compound  symmetry  observed  theory  remark  result
Ga3RbCs  I4/mmm, No. 139  -  r2SCAN  -  convex hull distance ΔE_hull 5 meV per atom; atomization energy per atom 2.20 eV per atom; crystal density 4.62 g/cm3
Mo4SrO12  Im-3m, No. 229  -  r2SCAN+U  -  volume-normalized absorption cross section of a small nanosphere in water (400–700 nm) 3.1 μm²/μm³; volume-normalized absorption cross section of a small nanosphere in water (700–1350 nm) 34 μm²/μm³
KRaAmWO6  F-43m  -  r2SCAN  -  calculated smallest direct band-gap energy E_g,dir 0.35 eV; calculated fundamental gap including spin–orbit effects 0.26 eV
Sn2Rh2Sr  I4/mmm, No. 139  -  r2SCAN  -  volume-normalized absorption cross section of a small nanosphere in water (400–700 nm) 18 μm²/μm³; volume-normalized absorption cross section of a small nanosphere in water (700–1350 nm) 7.2 μm²/μm³
Cs3Ag2F9  P-3m1  -  r2SCAN  -  average electron effective mass 3.50 m_0
ordered Cs0.6Rb0.4Br  C2/m, No. 12  -  HSE06  -  calculated smallest direct band-gap energy E_g,dir 5.53 eV; calculated fundamental gap including spin–orbit effects 5.35 eV; calculated E_g^dir (with SOC) 5.35 eV
Ga2Gd  P6/mmm, No. 191  -  r2SCAN  -  mean Bader atomic volume of gadolinium 19.3 Å3; mean Bader atomic volume of gallium 22.3 Å3
KMn2O9HP2  P21/m, No. 11  volume 12.00 Å³/atom (diffraction)  r2SCAN+U  -  average volume per atom 12.2 A^3/atom
Eu(SH)I  P63mc  -  r2SCAN+rVV10 shifted to the HSE06 gap  -  RI at 589 nm (polarization ⊥ c) 2.04; index of refraction for c-polarized light (589 nm) 1.98
AlCrW2O8  P2/c  -  r2SCAN+U  -  EFG tensor eigenvalue V_zz for Al -0.89 ×10²¹ V/m²; EFG asymmetry (Al) 0.91; Al quadrupolar coupling constant C_Q (absolute value) 3.17 MHz; highest ν_NQR(Al) 0.851 MHz; EFG tensor eigenvalue V_zz for Cr 2.49 ×10²¹ V/m²; EFG asymmetry (Cr) 0.32
GaNiSr2  R3m, No. 160  -  r2SCAN+rVV10  -  rigidity modulus 6.5 GPa; modulus of elasticity in tension 17.9 GPa; Poisson's ratio σ 0.39; crystal density 4.02 g/cm3; inverse volume compressibility 25.0 GPa; A_U 2.1
CoTaHf  Fmmm, No. 69  -  r2SCAN  metallic, and in good metals electrons carry most of the heat  bulk/shear modulus ratio 3.68; longitudinal acoustic velocity 4.22 km/s; transverse acoustic velocity 1.89 km/s; Debye sound velocity v_D 2.13 km/s; Debye temperature θ_D 250 K; glass limit of κ_lat 0.69 W/m·K
InPd14Te  P4/mmm, No. 123  -  r2SCAN  -  formation energy from the elements -0.19 eV per atom
ZnCs3Br5  I4/mcm, No. 140  -  r2SCAN+rVV10  -  bandgap pressure coefficient α_P 112 meV/GPa; calculated V(dE_g/dV) -1.61 eV; calculated dE_g^dir/d ln V -1.50 eV; inverse volume compressibility 14.4 GPa
FeTaO4 (iron(III) tantalate)  Cmm2, No. 35  -  r2SCAN+U  -  m*_h,a 0.57 m_0; c-axis hole effective mass 7.0 m_0; hole eff. mass (b direction) 13 m_0
AgPdCaGe2  I-4m2, No. 119  -  r2SCAN  -  λ_dip (reflectance) 500 nm; dip reflectance 35 %
Al3PdSc2  P63/mmc, No. 194  -  r2SCAN  -  n(Sc 3d) per atom summed over filled states 1.8; occupied Sc 3d band center relative to the Fermi level -1.63 eV; n(Pd 4d) per atom summed over filled states 9.3; occupied Pd 4d band center relative to the Fermi level -3.97 eV; n(Al 3p) per atom summed over filled states 2.5; occupied Al 3p band center relative to the Fermi level -3.21 eV
SnCaGe2O6  C2/c, No. 15  -  r2SCAN shifted to the HSE06 gap  -  RI at 589 nm (vibration direction 7° from a) 2.02; refractive index along the b axis at 589 nm 2.02; refractive index at 589 nm approximately along c* 2.10
orthorhombic cadmium metastannate  -  -  r2SCAN  -  electron effective mass for density of states calculations 0.20 m_0; effective conduction band density of states (300 K) 2.2e+18 cm⁻³; gap to the next-higher conduction band 3.61 eV; hole mass 2.6 m_0; density-of-states mass m_d* for holes 2.8 m_0; valence-band effective DOS at room temperature 1.2e+20 cm⁻³
Pt13La3B2  P6/mmm, No. 191  -  r2SCAN  -  absorptive part of the interband relative permittivity at 0.5 eV 72; absorptive part of the interband relative permittivity at 0.75 eV 57; absorptive part of the interband relative permittivity at 1 eV 43; absorptive part of the interband relative permittivity at 1.25 eV 43; absorptive part of the interband relative permittivity at 1.5 eV 33; absorptive part of the interband relative permittivity at 2 eV 23
CuPd6Ta  P4/mmm, No. 123  -  r2SCAN  -  absorptive part of the interband relative permittivity at 0.5 eV 28; absorptive part of the interband relative permittivity at 0.75 eV 18; absorptive part of the interband relative permittivity at 1 eV 22; absorptive part of the interband relative permittivity at 1.25 eV 27; absorptive part of the interband relative permittivity at 1.5 eV 33; absorptive part of the interband relative permittivity at 2 eV 44
ordered K0.5Na1.5USe3  C2/m, No. 12  -  HSE06  -  calculated smallest direct band-gap energy E_g,dir 2.45 eV
CaGa2  P63/mmc  -  r2SCAN  -  electronic density of states at the Fermi level N(E_F) 0.092 per eV per atom
Sn2Ba8Sb  C2/m, No. 12  -  r2SCAN  -  rigidity modulus 9.9 GPa; modulus of elasticity in tension 24.8 GPa; Poisson's ratio σ 0.25; crystal density 4.61 g/cm3; inverse volume compressibility 16.0 GPa; A_U 0.56